According to DFT (r2SCAN), RbNi$_{2}$P$_{2}$ in I4/mmm, tetragonal has a G of 29 GPa and a Young's modulus of elasticity of 71 GPa. According to r2SCAN+rVV10, LiY$_{3}$MgAs$_{4}$ in R3m, rhombohedral has an energy above the convex hull of competing phases of 28 meV per atom. According to DFT (r2SCAN), ZrSn$_{2}$O$_{6}$ in Pbcn, orthorhombic has a cell volume per atom of 12.1 A^3/atom. At the DFT (r2SCAN) level, Nb$_{4}$CAs$_{3}$ in P6$_{3}$/mmc, hexagonal shows a ΔE$_{f}$ of -0.78 eV per atom. At the DFT (r2SCAN) level, the (10$\bar{1}$0) facet of ordered Ge$_{0.125}$Si$_{0.875}$C in P6$_{3}$mc, hexagonal (remark: may be polar) shows a surface energy γ of 3.07 J m⁻². At the DFT (r2SCAN) level, Ca2Ti3O8 in C2/m shows a max. principal κ$_{L}$ (300 K, BTE, r2SCAN) of 3.66 W/m-K. At the DFT (r2SCAN) level, Pd$_{6}$SiSb$_{2}$ in P$\bar{6}$2m, hexagonal shows a net magnetic moment μ of 0.00 μ_B/atom. At the DFT-PBEsol level, 1T-CrTe2 in P-3m1 shows a phonon contribution to the resistivity at T = 300 K along the best-conducting axis of 33.55 micro-ohm cm, an average phonon-limited current spin polarization of -60 %, a magnitude of the mean phonon-limited current spin polarization of 60 % and a largest phonon-limited transport spin polarisation along any direction of 62 %. At the derived from AMSET without the carriers' screening of phonons (r2SCAN's bands fitted to HSE06's, with spin-orbit coupling), and from the phonons' Boltzmann equation (r2SCAN+rVV10) level, CsNaSn$_{2}$Sb$_{2}$ in R3m, rhombohedral shows a ZT_max (n-type, T = 600 K, κ$_{ph}$ scaled from 300 K) of 1.93. At the r2SCAN+U level, Mn6Ti5Ge7O30 in P-1 shows a frequency of the lowest Γ-point optical mode of 87 1/cm. At the DFT (r2SCAN) level, the (102) facet of chalcopyrite magnesium silicon nitride in I$\bar{4}$2d, tetragonal shows a surface energy γ of 2.38 J m⁻². According to HSE06+D3, beta-gallium monoselenide in P6$_{3}$/mmc, hexagonal has a cell volume per atom of 23.7 A^3/atom. In the lab, it shows a volume of 24.24 Å³/atom (diffraction). At the r2SCAN+rVV10 level, the (101) facet of Li$_{2}$PbSiTe$_{4}$ in I$\bar{4}$2m, tetragonal shows a surface energy γ of 0.37 J m⁻². According to r2SCAN+U, K$_{2}$NiO$_{2}$ in Pa$\bar{3}$, cubic has a crystal density of 2.38 g/cm^3 and an energy above the convex hull of competing phases of 104 meV per atom. At the G0W0@r2SCAN level, In$_{3}$O$_{3}$F$_{2}$ in C2/m, monoclinic (gap: G0W0, wavelength: 589, thickness: 500) shows a computed G₀W₀ quasiparticle gap to which the spectrum is aligned of 3.92 eV and a computed fundamental band gap from G₀W₀ of 3.92 eV. According to a learned potential, on a structure that the potential relaxed and DFT didn't, Bi$_{2}$O$_{3}$F in Cc, monoclinic has a volume after relaxation with a machine-learning interatomic potential instead of DFT of 14.59 A^3/atom, a formation energy from a machine-learning potential on its own relaxed structure without DFT relaxation of -1.248 eV per atom and a machine-learned force field energy above the hull of competing phases (MLFF-optimised geometry, not optimised by DFT) of 157 meV per atom. According to DFT-PBEsol, LiZr$_{3}$TaN$_{6}$ in C2, monoclinic has a net magnetic moment μ of 0.00 μ_B/atom. According to hybrid DFT (HSE06), CuAu-ordered GaAlAs2 in P-4m2 has a ΔE$_{f}$ of -0.53 eV per atom. According to r2SCAN+rVV10, TaRe$_{5}$Te$_{8}$ in P1, triclinic has a net magnetic moment μ of 0.00 μ_B/atom. At the Boltzmann equation in PET-MAD, on a structure that the potential relaxed and DFT didn't level, BiLaGeO6 in P312 (temperature: 300) shows an average phonon thermal conductivity at 300 K from Boltzmann transport with an ML potential of 6.43 W/m-K, a highest principal lattice thermal conductivity at 300 K from the Peierls–Boltzmann equation with a machine-learned force field of 6.78 W/m-K, a lowest principal lattice thermal conductivity (LTC) at 300 K from a phonon BTE calculation with a machine learning potential (MLP) of 5.72 W/m-K, a highest-to-lowest directional ratio of lattice thermal conductivity κ$_{l}$ at 300 K obtained by solving the BTE with a machine learning potential (MLP) of 1.19, a mean lattice contribution to the thermal conductivity at 300 K with all elements monoisotopic (Boltzmann equation, machine-learnt potential) of 6.45 W/m-K and a mean ratio of phonon linewidth to phonon frequency at 300 K from the Boltzmann equation with MLIP force constants of 1.40 %. According to DFT (r2SCAN), CsScP2Se6 in P312 has a ΔE$_{f}$ of -0.90 eV per atom. At the r2SCAN, from the optical spectrum level, Zr$_{2}$CCl$_{2}$ in P$\bar{3}$m1, trigonal shows a Drude plasma frequency of 2.68 eV. According to DFT (r2SCAN), the (10$\bar{1}$1) facet of K$_{2}$Mg$_{2}$Zn$_{15}$ in R$\bar{3}$m, rhombohedral has a surface energy γ of 0.55 J m⁻². According to r2SCANh, dipotassium ditungstate (K$_{2}$W$_{2}$O$_{7}$) in P2$_{1}$/c, monoclinic has a total (electronic + ionic) dielectric constant of 16.2.